Computed values

InGaAl₂P₄ (space group P3m1, no. 156), biaxially strained by +1.5% in the (0001) plane / DFT (PBEsol) / cell length a: 3.980 angstrom / c: 12.84 angstrom / crystallographic density D_x: 3.416 g cm⁻³ / mean nearest-neighbor separation: 2.393 angstrom / d_min(Al–first shell): 2.364 angstrom / longest Al bond length in the first coordination shell: 2.413 angstrom
PbSb₂Te₄, atomically thin sheet / DFT-LDA / VBM depth below vacuum: 5.24 eV
scandium aluminate (ScAlO₃) (space group Cm, no. 8) / SevenNet-l3i5+D3(BJ) (machine-learned potential) / cell volume per atom: 11.0 Å³/atom [expt.: ScAlO3 (Pnma): volume 9.30 Å³/atom (293 K, diffraction)]
Al6P5As (space group Cm) / WC / direction-averaged hole mass m_h (harmonic mean): 0.294 mₑ
Sb₃GaSe₄Te₂, atomically thin sheet, isotropic in-plane strain of +3% / DFT (PBE) / strain energy: 5.822 meV/atom / average in-plane stress (tensile positive): 1.006 N/m
Pd₄SiGe₃ (space group Pm, no. 6) / MACE-MPA-0 (machine-learned potential) / lowest q = 0 optical phonon frequency ν_opt (minus sign if imaginary): 81.28 cm⁻¹
Sc₃InAl₂N₆ (space group Cm, no. 8), biaxially strained by -0.75% in the (001) plane / DFT (PBEsol) / strain energy: 1.901 meV/atom / average in-plane stress (tensile positive): -3.920 GPa
In₃AlSb₄ (space group Cm, no. 8), biaxially strained by +3% in the (010) plane / r2SCAN meta-GGA / cell length a: 30.82 angstrom / unit-cell parameter b: 4.498 angstrom / c: 8.139 angstrom / crystallographic density D_x: 5.073 g cm⁻³ / mean nearest-neighbor separation: 2.797 angstrom / d_min(Sb–first shell): 2.741 angstrom
CaPbF₄ (space group P4/mmm, no. 123) / DFT (PBE) / lowest q = 0 optical phonon frequency ν_opt (minus sign if imaginary): 94.76 cm⁻¹ / direction-averaged optical dielectric constant: 2.803 / long-wavelength index of refraction (isotropic average): 1.674 / optical anisotropy Δn (n_e − n_o): -0.018
Ni₃Fe (space group Fm3̄m, no. 225) / DFT (PBE) (remark: doubtful) / density of states within about 0.2 eV of the Fermi energy: 0.999 states/eV per atom / near-E_F spin polarization: -56.91 %
bulk Janus 3R-MoSSe / DFT-LDA / calculated minimum vertical band gap: 1.673 eV
lithium hydrosulfide (LiHS) (space group Ama2, no. 40) / DFT (PBEsol) / cell volume per atom: 15.2 Å³/atom [expt.: volume 15.90 Å³/atom (diffraction)]
YSb₅O₁₂ (space group R3̄m, no. 166) / DFT (PBEsol) / formation energy: -1.70 eV/atom
nevskite (bismuth monoselenide) / PBE+D3(BJ) / calculated band gap: 0.00 eV
NbSTe (space group P6̄m2, no. 187) / DFT (PBEsol) / density of states within about 0.2 eV of the Fermi energy: 1.135 states/eV per atom
LaAu₂Si₂ (space group I4/mmm, no. 139), -1.5% biaxial strain parallel to (001), zero out-of-plane strain / r2SCAN meta-GGA / mean nearest-neighbor separation: 2.614 angstrom / d_min(Au–first shell): 2.562 angstrom / longest Au bond length in the first coordination shell: 2.562 angstrom
GaAlPSb (space group R3m, no. 160), biaxially strained by -3% in the (101̄0) plane / DFT (PBE) / strain energy: 19.22 meV/atom / average in-plane stress (tensile positive): -4.155 GPa
Sb₂Ge₃O₉, atomically thin sheet, ΔL/L_0 = +1.5% along the in-plane direction orthogonal to a shortest lattice vector, other dimensions clamped / LAK / calculated minimum vertical band gap: 4.815 eV
InGaPSb (space group Pmm2, no. 25) / DFT (PBEsol) (remark: without LO-TO splitting) / highest Γ-point phonon frequency: 305 cm⁻¹
CaHI (space group P63/mmc) / DFT (PBE) / low-frequency dielectric constant: 13.2
RuCoPtSi₆ (space group P3̄m1, no. 164), P3̄m1 atomic arrangement with 0% mixed pairs / revPBE (remark: doubtful: it includes the strain energy of another functional's geometry) / energy relative to the P3m1 ordering: 10.50 meV/atom
TiSi2C2Sn (space group Imm2) / r2SCAN meta-GGA (remark: doubtful: it includes the strain energy of another functional's geometry) / formation energy: 0.17 eV/atom
Zr₂HfO₆ (space group I4/mmm, no. 139), at 6 gigapascals / HSE06@PBE / calculated band gap: 5.47 eV
Cu₂GaScSe₄ (space group I4̄, no. 82) / PET-OMat-S (machine-learned potential) / lowest q = 0 optical phonon frequency ν_opt (minus sign if imaginary): 51.20 cm⁻¹
CuCo₂O₃ (space group I4/mmm, no. 139) / SevenNet-0 (machine-learned potential) (remark: not the ground state; doubtful: it relaxed to a cell whose proportions differ from the given one's by over 8%; without LO-TO splitting) / highest Γ-point phonon frequency: 327 cm⁻¹
SnGeSb₄S₈, atomically thin sheet / HSE06@PBE (remark: doubtful: the step to a band edge, which was taken from another method's bands, may not hold here) / calculated band gap: 0.44 eV
Ga₂AlAs₃ (space group P3m1, no. 156) / r2SCAN meta-GGA / crystallographic density D_x: 4.750 g cm⁻³ / mean nearest-neighbor separation: 2.454 angstrom / cell length a: 4.011 angstrom / c: 19.63 angstrom / average distance from the As site to its 4 nearest neighbors: 2.455 angstrom
CdHgSSe (space group Pmm2, no. 25) / r²SCAN+rVV10 / Debye temperature Θ_D from the average sound velocity: 162.4 K
silicon (Si) (space group C2/m, no. 12) / GFN1-xTB (tight binding) / bulk modulus: 73 GPa [expt.: Si (cubic diamond, Fd-3m): bulk modulus 98 GPa (298 K)]
Ru3Co (space group P-6m2), -1% biaxial strain in the (0001) plane / DFT (PBEsol) / cell volume per atom: 12.4 Å³/atom
InB₂N₂Sb (space group P3m1, no. 156) / r²SCAN+D3(BJ) / crystallographic density D_x: 6.574 g cm⁻³ / mean nearest-neighbor separation: 1.872 angstrom / cell length a: 2.787 angstrom / c: 10.75 angstrom / avg. 1NN shell distance (Sb site): 2.401 angstrom
SrCaPb₂O₆ (space group I4̄2m, no. 121) / mBJ / direction-averaged hole mass m_h (harmonic mean): 0.728 mₑ